Calculated properties

Within PET-OMAD-S (machine-learned potential), trigonal Al2Tl2SSe3 (P3m1) is found to have a mean atomic volume of 22.3 A^3/atom.
orthorhombic MgZn3O4 (Cmmm) (uniaxial [100] strain of -1.2%) was studied in PBEsol, where its theoretical energy band gap equals 1.38 eV. In the lab, Mg0.25Zn0.75O (alloy, wurtzite, P63mc) shows a band gap of 3.8 eV (film, 300 K, optical absorption).
Within MACE-MPA-0 (machine-learned potential), rhombohedral Sr2Al3Zn (R-3m) is found to have a minimum optical phonon frequency ω_min at the Γ point (imaginary modes negative) of 103.0 cm⁻¹.
Within rev-vdW-DF2, trigonal silicon monophosphide (SiP) (P-3m1) (remark: without LO-TO splitting) is found to have a highest-frequency Γ mode without LO–TO splitting of 544 cm⁻¹. In experiments on SiP (Cmc21), the highest zone-centre phonon is 554 cm⁻¹ (polarised Raman).
Within r2SCAN, orthorhombic barium trisulfide (BaS3) (Aea2) (uniaxial [010] strain of -2.4%) is found to have a maximum first-shell Ba–neighbour separation r_max of 3.653 Å and a mean lateral strain ε_lat of 1.271 %.
rhombohedral Rb4NaH5 (R-3m) was studied in r2SCAN (remark: doubtful), where its electron effective mass equals 0.50 m0.
tetragonal VW2Mo5 (I4/mmm) was studied in HSE06, where its elastic modulus C33 equals 523.7 GPa, its elastic modulus C44 equals 106.2 GPa, its polycrystalline Poisson's ratio ν (Hill average) equals 0.303, its polycrystalline longitudinal sound velocity equals 6.142 km/s, its polycrystalline transverse sound velocity equals 3.265 km/s and its Debye temperature from elastic constants equals 438.4 K.
Within LDA, SrSiAs2 (I-42d) is found to have a theoretical minimum direct band gap of 1.035 eV.